Computed values

Compound  Symmetry  Case  Theory  Remark  Result  measured
trigonal Al2PAs  P3m1, #156  -1.2% biaxial strain in the (11-20) plane  hybrid DFT (HSE06)  -  computed minimum vertical band gap 2.618 eV  -
rhombohedral PdCdF6  R-3, #148  -  DFT (PBEsol)  -  Voigt–Reuss–Hill shear modulus 16.50 GPa; E_Hill 41.66 GPa; C11 44.59 GPa; C12 9.61 GPa; C13 28.04 GPa  -
YAlN2  P3m1  +3% biaxial strain in the (0001) plane, other dimensions held  DFT (PBEsol)  doubtful  reciprocal of the direction-averaged inverse hole effective mass 2.673 m_e  -
trigonal Ir2AgY3  P-3m1, #164  -  PET-OMAD-S (machine-learned potential)  -  Voigt–Reuss–Hill shear modulus 39.42 GPa; E_Hill 105.8 GPa; frequency of the highest optical mode at Γ in the computed cell 190.1 1/cm; enthalpy of mixing ΔH_mix from the Pm-3m end members YIr and YAg -36.72 meV/atom; isotropic Poisson ratio (VRH) 0.343; longitudinal acoustic velocity (polycrystalline average) 3.988 km/s  -
tetragonal Al2CuRh  P4/mmm, #123  -  MACE-MPA-0 (machine-learned potential)  -  lowest ω_opt(Γ) (< 0 if imaginary) 105.0 1/cm  -
B2 ZnAu  -  -0.5% uniaxial strain along [111]  MACE-MPA-0 (machine-learned potential)  -  lowest ω_opt(Γ) (< 0 if imaginary) 123.6 1/cm  -
MoP  P-6m2  -1.5% uniaxial strain along [11-20], other dimensions held  DFT (PBEsol)  -  near-Fermi-level density of states (DOS, window half-width ≈ 0.2 eV) 0.369 states/eV per atom; avg. Fermi velocity vF 6.508 10⁵ m/s; ħω_p (directional average) 5.654 eV; direction-averaged resistivity scaling figure of merit (ρ0λ) 10.94 10⁻¹⁶ Ω m²; energy relative to the unstrained structure 3.656 meV/atom; uniaxial tensile stress (negative in compression) -5.718 GPa  -
tetragonal Al2CuNi  P4/mmm, #123  on the lattice of RuCuAl2  LDA+SOC  -  near-Fermi-level density of states (DOS, window half-width ≈ 0.2 eV) 0.276 states/eV per atom; avg. Fermi velocity vF 8.359 10⁵ m/s  -
cubic K  Im-3m, #229  -  PBE+D3(BJ)  -  cell volume per atom 68.8 Å^3/atom  volume 72.23 Å³/atom (78 K, diffraction)
tetragonal Ge3Si  P-4m2, #115  +3% biaxial strain in the (001) plane, other dimensions held  Tersoff (force field)  -  energy relative to the unstrained structure 22.02 meV/atom; ⟨σ∥⟩ (tension positive) 5.026 GPa  -
cubic KH  Fm-3m, #225  -  PET-OMAD-S (machine-learned potential)  -  Voigt–Reuss–Hill shear modulus 10.78 GPa; E_Hill 25.77 GPa; C11 30.99 GPa; C12 5.64 GPa; C44 9.67 GPa; frequency of the highest optical mode at Γ in the computed cell 756.4 1/cm  -
NaCl-type RbBr  -  -  DFT-LDA  -  isotropic Poisson ratio (VRH) 0.296; longitudinal acoustic velocity (polycrystalline average) 2.827 km/s; S-wave velocity of the polycrystalline material 1.522 km/s; θD from elastic constants 150.8 K  Poisson's ratio 0.298 (NaCl structure, polycrystal, 298 K, Voigt-Reuss-Hill average of single-crystal constants, from single-crystal elastic constants), longitudinal speed of sound 2.59 km/s (at 298 K), transverse speed of sound 1.387 km/s (rock salt, single crystal, 295 K, Hill average of single-crystal constants, ultrasonic pulse), Debye temperature 131 K (calorimetric, low-temperature limit)